DFT results

Mg2AuAgZn2 in P-6m2 was studied in PBE, where its calculated Eg equals 0.00 eV.

Within PBE, AlAg in P4/nmm, No. 129 (2 + 2 superlattice) is found to have a calculated Eg of 0.00 eV.

Ba2Cd2BiAsF2 in P4mm, No. 99 (1 + 1 superlattice) was studied in HSE06+D3(BJ)-ATM, where its calculated Eg equals 1.12 eV.

Within PBE, Ta2CN in P-6m2, No. 187 (4 + 4 superlattice) is found to have a calculated Eg of 0.00 eV.

CuInO2 in P3m1, No. 156 was studied in PBE+D3(BJ), where its calculated Eg equals 0.00 eV.

A free-standing 2D crystal of CrPI was studied in HSE06, where its calculated Eg equals 0.00 eV.

Within PBE0, InGaPAs in Pmm2 is found to have a calculated Eg of 1.54 eV.

A sheet of SnSe2 was studied in HSE06@PBE, where its calculated Eg equals 1.37 eV.

Within WC, LaYBr3Cl3 in P-6, No. 174 (1 + 1 superlattice) is found to have a calculated Eg of 3.56 eV.

Within LDA, WSeS in P-3m1, No. 164 (4 + 4 superlattice) is found to have a calculated Eg of 0.82 eV. Experiment gives WSeS (P3m1) an optical gap of 1.89 eV (film, 1 layer, 4 K, reflectance contrast and photoluminescence).

Within PBEsol, zinc-blende GaAs is found to have a calculated Eg of 0.43 eV. Experimentally, it has a band gap of 1.42 eV (300 K, bulk).

BaCaZrNbO6 in Amm2, No. 38 (2 + 2 superlattice) was studied in PBE, where its calculated Eg equals 0.00 eV.

Within PBE, BaPtAl in P-6m2, No. 187 is found to have a calculated Eg of 0.00 eV.

Within HSE06, ordered CsSn0.5Ge0.5Br3 in P4/mmm, No. 123 (1 + 1 superlattice) is found to have a calculated Eg of 0.51 eV. In the lab, CsSn0.5Ge0.5Br3 (alloy, Pm-3m) shows a band gap of 1.9 eV (diffuse reflectance).

A free-standing 2D crystal of WS2 (two layers, parallel, S over W) was studied in HSE06@PBE, where its calculated Eg equals 1.89 eV.

Within optB88-vdW, Zr2CN in P-3m1, No. 164 (1 + 1 superlattice) is found to have a calculated Eg of 0.00 eV.

Within HSE06, cubic BaF2 in Fm-3m is found to have a calculated Eg of 8.53 eV. Experiment gives it a band gap of 10.59 eV.

Within HSE06@PBE, ordered ZnS0.5Te0.25Se0.25 in I-42m, No. 121 is found to have a calculated Eg of 2.30 eV.

Within PBE+D3(BJ), a free-standing 2D crystal of Zn2AsBr (two layers, turned 180°, Br over Br) is found to have a calculated Eg of 0.00 eV.

Within HSE06@PBE, a sheet of WTe2 (two layers, parallel, Te over Te) is found to have a calculated Eg of 1.45 eV.

Within PBEsol+U, ordered SrZr0.5Ti0.5O3 in P4/mmm, No. 123 (1 + 1 superlattice) is found to have a calculated Eg of 2.35 eV.

A free-standing 2D crystal of SnS2 (two layers, parallel, S over a deeper S) was studied in PBE+D3(BJ), where its calculated Eg equals 1.51 eV.

Within PBE, CuAu-ordered GaInP2 in P-4m2 is found to have a calculated Eg of 0.76 eV. As measured, GaInP2 (phase not stated) has a band gap of 1.8 eV.

Within r2SCAN+rVV10, eta-AuSn4 in Ccce, No. 68 is found to have a calculated Eg of 0.00 eV.